First-principles data

1. TiMo3Co8 (space group P-4m2): DFT (r2SCAN) density of electronic states g(E) within roughly 0.4 eV on either side of the Fermi level 1.105 states/eV per atom, DOS spin polarization near E_F -21.01 %, highest spin moment of any atom 1.639 Bohr magnetons
2. Al2Se3 (space group R3), (0001)-plane biaxial strain: +2.25%, cell clamped out of plane: GLLB-SC effective mass of electrons 0.21 m0
3. gamma-WO3, (001) plane strained biaxially by +1.6%: HSE06@PBE computed energy gap 2.84 eV; vs measured: WO3 (P21/c): band gap = 2.8 eV (n-type)
4. Al5As2Sb3 (space group I-4m2), (001) plane strained biaxially by +1.5%: PBE+D3(BJ) atomic volume 27.0 Å³ per atom
5. VMoB4 (space group Pmmm): DFT-PBEsol D_calc 6.420 g/cm^3, average nearest-neighbor distance 1.927 angstrom, lattice parameter along the a axis 3.023 angstrom, lattice parameter b 3.101 angstrom, length of lattice vector c 5.245 angstrom, ⟨d⟩ from the V site to its 12 NNs 2.324 angstrom
6. TiV2WN4 (space group Pmm2), (001) plane strained biaxially by +0.8%: PET-OMat-S (machine-learned potential) strain energy 2.815 meV/atom, mean in-plane stress σ_∥ (positive = tensile) 5.969 GPa
7. CuGaPCl (space group R3m), ε = +4.5% along [0001], all other strain components zero: DFT-PBEsol computed energy gap 1.07 eV
8. wurtzite BeO (space group P63mc): PBE0 computed energy gap 10.08 eV; vs measured: band gap = 10.5 eV
9. Ga5AlN6 (space group P3m1), (10-10) plane strained biaxially by -1.2%: DFT-PBE lowest q = 0 optical phonon frequency ν_opt (minus sign if imaginary) 77.06 1/cm, mean electronic dielectric constant ε_∞ 5.636, direction-averaged n(0) 2.374
10. θ-TaN (space group P-6m2): DFT-PBE lowest q = 0 optical phonon frequency ν_opt (minus sign if imaginary) 513.2 1/cm
11. Ge2Si3C3Sn2 (space group R3m): DFT (r2SCAN) (remark: doubtful: it includes the strain energy of another functional's geometry) enthalpy of formation 0.45 eV atom⁻¹
12. TaNb2TiN4 (space group R3m): DFT-PBE D_calc 9.294 g/cm^3, average nearest-neighbor distance 2.176 angstrom, lattice parameter along the a axis 3.090 angstrom, length of lattice vector c 30.52 angstrom, ⟨d⟩ from the Ti site to its 6 NNs 2.153 angstrom
13. SrHg2Si2 (space group Imm2), -2.4% biaxial strain in the (001) plane: DFT-PBE atomic volume 23.1 Å³ per atom
14. FeNi3 (space group Pm-3m), lattice fixed to that of FePd3: DFT-PBEsol magnetic moment per atom 1.30 μB/atom; vs measured: unstrained FeNi3 (alloy, Fm-3m): saturation moment per atom = 1.226 μB (2 K, SQUID)
15. CdZnTe2 (space group Pmn21), (001) plane strained biaxially by +1%: MACE-MPA-0 (machine-learned potential) atomic volume 33.6 Å³ per atom
16. NbBr4 (space group C2/m), (100) plane strained biaxially by +1.5%: r2SCAN+D3(BJ) lattice parameter along the a axis 12.39 angstrom, lattice parameter b 7.270 angstrom, length of lattice vector c 8.800 angstrom, D_calc 4.683 g/cm^3, average nearest-neighbor distance 2.536 angstrom, shortest center-to-vertex distance in the Br coordination polyhedron 2.466 angstrom; vs measured: NbBr4 (C2/m): b = 7.182 Å (298 K, powder X-ray diffraction, on the paper's own axes); unstrained NbBr4 (orthorhombic): density = 4.86 g/cm³ (X-ray density)
17. Ba2ZrSnO6 (space group Fm-3m), +1% biaxial strain in the (001) plane: rigid-ion Morse (force field) strain energy 2.973 meV/atom, mean in-plane stress σ_∥ (positive = tensile) 3.225 GPa
18. PtMoSe2Te2 (space group Pm): TPSS density of electronic states g(E) within roughly 0.2 eV on either side of the Fermi level 0.653 states/eV per atom
19. In2PAs (space group P-4m2), (001) plane strained biaxially by +2.4%: revTPSS atomic volume 27.7 Å³ per atom
20. CuCrHfSe4 (space group P2/m), ε = +2% along [001], all other strain components zero: PET-OMat-S (machine-learned potential) strain energy 2.142 meV/atom, applied uniaxial stress (σ > 0 for tension) 1.617 GPa
21. WNbS3Te (space group P3m1): PBE+D3(BJ) density of electronic states g(E) within roughly 0.2 eV on either side of the Fermi level 0.467 states/eV per atom
22. BN (space group Fmm2), ε = +2% along [010], all other strain components zero: rev-vdW-DF2 strain energy 0.208 meV/atom, applied uniaxial stress (σ > 0 for tension) 0.634 GPa
23. Co2InSb (space group P21), [001] axis strained uniaxially by +0.75%: DFT (r2SCAN) strain energy 0.294 meV/atom, applied uniaxial stress (σ > 0 for tension) 0.874 GPa
24. AlInB2Sb4 (space group P-4m2), (110) plane strained biaxially by -2%: DFT (r2SCAN) density of electronic states g(E) within roughly 0.4 eV on either side of the Fermi level 0.087 states/eV per atom